Simulation summary

| crystal | symmetry | case | functional | remark | result | experimental value |
|---|---|---|---|---|---|---|
| trigonal In2GaAlO4 | P312 | - | MACE-MPA-0 (machine-learned potential) | - | shear modulus (VRH average) 64.65 GPa; Young's modulus E in the Hill approximation 166.2 GPa; max. Γ phonon freq. (computed cell) 582.9 cm-1; relative energy E_rel (reference: P-3m1 ordering) -2.386 meV per atom | - |
| NiWO4 | P2/c | spins ferromagnetic | PBEsol+U | - | net spin moment 0.33 μB/atom | - |
| trigonal NaBiSeTe | P3m1 | - | PBEsol | - | CBM effective mass 0.28 m_0 | - |
| 3R-niobium(IV) selenide | - | under biaxial strain of -4.5% in the (0001) plane | GFN1-xTB (tight binding) | - | volume 16.5 Å³/atom | unstrained NbSe2 (R3m): volume 21.62 Å³/atom (diffraction) |
| monoclinic SnCSi2O8 | C2 | - | PBE0@PBE | - | theoretical lowest direct band-gap energy E_dir 5.535 eV | - |
| tetragonal CdHg3Br8 | P-42m | under biaxial strain of +1% in the (001) plane | PBE+D3(BJ) | - | E_strain 0.305 meV per atom; ⟨σ∥⟩ (tension positive) 0.163 GPa | - |
| RuCo3Si8 | C2/m | at 6 GPa | PBE | - | theoretical band-gap energy 0.00 eV | - |
| ZnCr2Se4 | Fd-3m | - | PBE | - | volume 21.2 Å³/atom | - |
| orthorhombic Mo2Re | Fmmm | - | LDA (VWN) | - | N(E) within ~0.2 eV of EF 0.886 states/eV per atom; Fermi-surface average of vF 6.562 10⁵ m/s | - |
| monoclinic InGa3O6 | Cm | under biaxial strain of -1.6% in the (100) plane | PBEsol | - | E_strain 2.203 meV per atom; ⟨σ∥⟩ (tension positive) -1.091 GPa | - |
| hexagonal SnGe | P63mc | - | PBEsol | - | theoretical density 5.567 g/cc; mean nearest-neighbor separation 2.643 angstrom; cell parameter a 4.311 angstrom; lattice constant c 7.092 angstrom; minimum pair distance r_min around Sn sites 2.643 angstrom | - |
| rhombohedral Sn2ZrHfO6 | R3m | - | PBEsol | - | bulk modulus K 124 GPa | - |
| orthorhombic Sn2CO6 | C222 | - | PBEsol | - | theoretical band-gap energy 1.70 eV | - |
| tetragonal SrNbO3 | I4/mcm | fixed SrRuO3 cell | PBE | - | N(E) within ~0.2 eV of EF 0.249 states/eV per atom | - |
| α-elemental tin | Fd-3m | - | PBEsol | - | N(E) within ~0.2 eV of EF 0.067 states/eV per atom | - |
| monoclinic AuCr2RuO4 | C2/m | - | PBE | not the ground state | N(E) within ~0.2 eV of EF 0.503 states/eV per atom; spin polarization around the Fermi energy -63.94 %; maximum atom-resolved spin moment 2.360 μB | - |
| orthorhombic GeSi3C4 | Amm2 | fixed SnSi3C4 cell | GLLB-SC | - | theoretical band-gap energy 2.53 eV | - |
| γ-Fe2SiO4 | Fd-3m | - | PBEsol | - | N(E) within ~0.4 eV of EF 0.406 states/eV per atom; spin polarization around the Fermi energy -99.52 %; maximum atom-resolved spin moment 3.564 μB | Fe2SiO4 (olivine, Pnma): ordered moment 4.27 μB (for Fe, 40 K, neutron powder diffraction) |
| monoclinic BaMoP2O8 | C2/m | (001) in-plane biaxial strain of +2%, no out-of-plane cell relaxation | LDA | - | net spin moment 0.17 μB/atom | - |
| orthorhombic MgCdB2C2 | Pmm2 | - | PBEsol | - | E_form 0.31 eV atom⁻¹ | - |
| tetragonal NaMnVF6 | P42nm | - | MACE-MPA-0 (machine-learned potential) | - | C44 24.25 GPa; Poisson's ratio νH in the Hill approximation 0.319; vL (polycrystal) 5.637 km/s; transverse sound velocity vt of the polycrystalline aggregate 2.906 km/s; θD^el 404.4 K | - |
| vacancy-ordered double perovskite cesium hexaiodotellurate | - | - | PBE | - | theoretical band-gap energy 1.41 eV | band gap 1.5 eV (indirect) |
| cubic Au4NBr | P-43m | - | PET-OMat-S (machine-learned potential) | without LO-TO splitting | highest optical phonon frequency at Γ 603 cm-1 | - |
| orthorhombic CuGaAsBr | I212121 | +1.12% shear, axes [100] and [010] | HSE06 | - | theoretical lowest direct band-gap energy E_dir 1.169 eV | - |
| rhombohedral Li7TaO6 | R3 | [0001] axis strained uniaxially by +1.5% | LDA | - | volume 8.8 Å³/atom | - |
| trigonal InGa3Te4 | P3m1 | (0001) in-plane biaxial strain of +2%, no out-of-plane cell relaxation | PBE+D3(BJ) | - | mean nearest-neighbor separation 2.644 angstrom; smallest first-neighbour distance of gallium 2.461 angstrom; longest Ga bond length in the first coordination shell 2.725 angstrom | - |
| rhombohedral RbFeP3O9 | R3 | - | r2SCAN | - | net spin moment 0.29 μB/atom | - |
| VF2 | P42/mnm | - | PBE | - | cell parameter a 4.829 angstrom; lattice constant c 3.286 angstrom; theoretical density 3.854 g/cc; mean nearest-neighbor separation 2.093 angstrom | a = 4.803, c = 3.235 Å (rutile), density 3960 kg/m³ (tetragonal) |
| monoclinic ScInN2 | C2/m | - | PBEsol | - | cell parameter a 10.70 angstrom; unit cell dimension b 3.236 angstrom; lattice constant c 5.573 angstrom; theoretical density 6.546 g/cc; mean nearest-neighbor separation 2.255 angstrom; interaxial angle β in the conventional cell 99.21 ° | - |
| orthorhombic Pb2TiHfO6 | Pmm2 | under biaxial strain of -1% in the (001) plane | LDA | doubtful | hole conductivity effective mass (directional harmonic mean) 0.466 m_0 | - |
| tetragonal Nb2Ta3 | I4/mmm | - | r2SCAN | - | N(E) within ~0.2 eV of EF 1.342 states/eV per atom | - |
| tetragonal Tl2BrI | P4/mmm | - | r2SCAN | - | E_form -0.94 eV atom⁻¹ | - |